Simulation summary

KBiHf2O6 [P4/mmm] / MACE-MPA-0 (machine-learned potential) / cell volume per atom 14.1 Å^3/atom
spinel CoRh2O4, at 4 GPa / PW91 / largest single-site spin moment (m_max) 2.423 μ_B [experiment: CoRh2O4 (cubic spinel, Fd-3m) at ambient pressure: ordered moment 3.11 μB (for Co, 4 K, neutron powder diffraction)]
CrN [I4/mmm], +2% uniaxial strain along [001] / DFT (LDA) / net spin moment 0.00 Bohr magnetons per atom
B2AsSb [P-4m2] / WC / lowest optical-branch frequency at the BZ center (negative for an imaginary mode) 152.0 1/cm
MgZnO2 [R-3m], +4.5% uniaxial strain along [0001] / PBE0@PBE / theoretical bandgap energy 4.51 eV [experiment: Mg0.5Zn0.5O (alloy): band gap 4.5 eV (film, metastable solid solution)]
Rb2PbO3 [Cmcm] / AM05 / cell volume per atom 20.7 Å^3/atom [experiment: Rb2PbO3 (Cmc21): volume 20.34 Å³/atom (diffraction)]
SiCoGe [P-62m] / DFT-PBE / theoretical bandgap energy 0.00 eV
Fe4Co3Ni [Im-3m] / EAM (force field) / cell volume per atom 11.4 Å^3/atom
ZrSiN2O [Cc] / SevenNet-l3i5 (machine-learned potential) / cell volume per atom 15.7 Å^3/atom
AuGaSeTe [I2_12_12_1] / SevenNet-l3i5+D3(BJ) (machine-learned potential) (remark: without LO-TO splitting) / ω_max(Γ) 193 1/cm
Mo3NbS4Se4 [P3m1] / PBE+D3(BJ) / ρ 6.077 g cm⁻³ / nearest-neighbor distance averaged over all atoms 2.459 Å / cell length a 3.247 Å / lattice parameter c 24.69 Å / mean Nb-site bond distance (CN = 6) 2.507 Å
Ta2O5 [Pmm2], +3% biaxial strain in the (100) plane / DFT-PBE / maximum first-shell bond length around oxygen 2.467 Å / εzz (z normal to the (100) plane) -0.539 %
Sr2ZrTiO6 [Pmm2], on the lattice of Ba2ZrTiO6 / DFT-PBE / nearest-neighbor distance averaged over all atoms 2.098 Å / mean Sr-site bond distance (CN = 12) 2.951 Å
In3P2As [Cm] / DFT-r2SCAN / harmonic average of the effective mass of holes over crystal directions 0.159 m₀
Mo4S3O5, 2D sheet / DFT-r2SCAN (remark: without LO-TO splitting) / ω_max(Γ) 675 1/cm
SnPt2S6 [P-3m1] / DFT-HSE06 / theoretical bandgap energy 0.88 eV
InGaPAs [P3m1] / GFN1-xTB (tight binding) / cell volume per atom 24.6 Å^3/atom
SnPbZrNbO6 [P4mm], at 5 GPa / DFT-r2SCAN / cell length a 4.056 Å / lattice parameter c 8.311 Å / ρ 7.359 g cm⁻³ / nearest-neighbor distance averaged over all atoms 2.080 Å / mean Sn-site bond distance (CN = 12) 2.880 Å
Ta5Ge3 [P6_3/mcm] / DFT-PBEsol / cell volume per atom 16.4 Å^3/atom
Co4CrSiO8 [C2] / PBE+U / E_form -1.83 eV/atom
LaFeO3 [Pm-3m], at 6 GPa / DFT-PBEsol / net spin moment 0.52 Bohr magnetons per atom [experiment: LaFeO3 (orthorhombic perovskite, Pnma) at ambient pressure: saturation moment per atom 0.0088 μB (single crystal, in a saturating field, weak ferromagnetic moment of canted antiferromagnet, bulk)]
Ta4BC [P4/nbm] / DFT-r2SCAN / density of states N(E) averaged over approximately EF ± 0.4 eV 0.408 states/eV per atom / energy difference ΔE with respect to the I422 ordered configuration -5.257 meV/atom
SiZrO4 [Cmmm] / rigid-ion Morse (force field) (remark: doubtful: it relaxed to a cell whose proportions differ from the given one's by over 8%) / cell volume per atom 10.5 Å^3/atom [experiment: SiZrO4 (I41/amd): volume 10.99 Å³/atom (diffraction)]
TiAu [Pm-3m], on the lattice of TiPd / DFT-PBE / net spin moment 0.35 Bohr magnetons per atom
NaAlTe2 [I4/mcm], +3% uniaxial strain along [100] / GW (G₀W₀@PBEsol) / theoretical bandgap energy 2.14 eV
VSe2, 2D sheet, on the lattice of NbSe2 / DFT-PBEsol / largest single-site spin moment (m_max) 0.953 μ_B
HfTi3NbN5 [R3m], -1% biaxial strain in the (0001) plane / DFT-PBE / density of states N(E) averaged over approximately EF ± 0.2 eV 0.395 states/eV per atom / E(ε) − E(0) 3.250 meV/atom / ⟨σ∥⟩ (tension positive) -4.866 GPa
W3MoTe8 [P-6m2] / rev-vdW-DF2 / electron effective mass m* 0.47 m₀
Mg5S4Se [R3m] / DFT-PBE / electron effective mass m* 0.25 m₀
HfSnSi2O8 [P2], +1% biaxial strain in the (010) plane / DFT-r2SCAN / E(ε) − E(0) 1.629 meV/atom / ⟨σ∥⟩ (tension positive) 2.692 GPa
Au2WS4 [Ima2] / DFT (LDA) (remark: doubtful: it includes the strain energy of another functional's geometry) / energy difference ΔE with respect to the P-42m ordered configuration 192.9 meV/atom
3C-SiC [F-43m], +1% biaxial strain in the (001) plane / PBEsol+D3 / theoretical bandgap energy 1.07 eV [experiment: unstrained SiC (3C, F-43m): band gap 2.2 eV (298 K)]